First-principles data

1T-platinum ditelluride, neutral interstitial hydrogen atom (Hᵢ), Pt-rich environment, 27 atoms per supercell; r2SCAN; E_f 0.85 eV
TiIrO₄ (space group P2₁/c, no. 14); PW91; density of states within about 0.4 eV of the Fermi energy 0.377 states/eV per atom
hexagonal-diamond germanium (space group P6₃/mmc, no. 194); r2SCAN; lattice parameter a 3.997 angstrom; lattice constant c 6.599 angstrom; density 5.285 g cm⁻³; average distance from each atom to its closest neighbor 2.452 angstrom; shortest distance between non-H atoms 2.452 angstrom; vs measured: Ge (Fd-3m): density 5.323 g/cm³ (at STP); Ge (P63/mmc): a = 3.986, c = 6.577 Å (nanostructure, synchrotron X-ray diffraction)
Sb2SeTe2 (space group R3m), sheet, 2 layers; LDA (remark: doubtful); IP 5.53 eV